Calculated properties

| Crystal | Space group | System | Functional | Remark | Atomic volume [Å³/atom] | observed |
|---|---|---|---|---|---|---|
| AlFeCr2 | Pmmm | +2.4% biaxial strain in the (001) plane | SCAN+rVV10 | doubtful | 12.6 | - |
| Pt2TaMg | P4/mmm | - | r²SCAN+SOC | - | 15.8 | - |
| NiPtIr2 | I-4m2 | - | r2SCAN | - | 13.6 | - |
| Co5Al4Si | P4/mmm | - | HSE06 | doubtful | 11.2 | - |
| NiBaO3 | P6_3mc | - | PBEsol+U | - | 13.0 | volume = 13.20 Å³/atom (diffraction) |
| Pt4AgTi5 | Pmmm | - | EAM (force field) | - | 16.4 | - |
| Al2B3N5 | I-4m2 | at 5 GPa | SCAN | - | 7.4 | - |
| In2V2N | R-3m | - | r2SCAN | - | 15.7 | - |
| SnSi5 | Imm2 | - | SCAN+rVV10 | - | 21.9 | - |
| InSc2YN4 | P4/mmm | -1% biaxial strain in the (001) plane | LDA | - | 12.0 | - |
| Bi3Y4Sb | Cmmm | - | OFR2 | - | 30.1 | - |
| Lu4N3 | I4/mmm | - | SevenNet-0 (machine-learned potential) | - | 15.6 | - |
| IrRh2V | Ama2 | - | HSE06 | - | 13.3 | - |
| Au2ScSi2 | I4/mmm | - | SevenNet-l3i5 (machine-learned potential) | - | 18.1 | - |
| GaInTe | P3m1 | - | PBEsol | - | 26.2 | - |
| Ba2Se3 | Cmc2_1 | - | r2SCAN | - | 33.5 | - |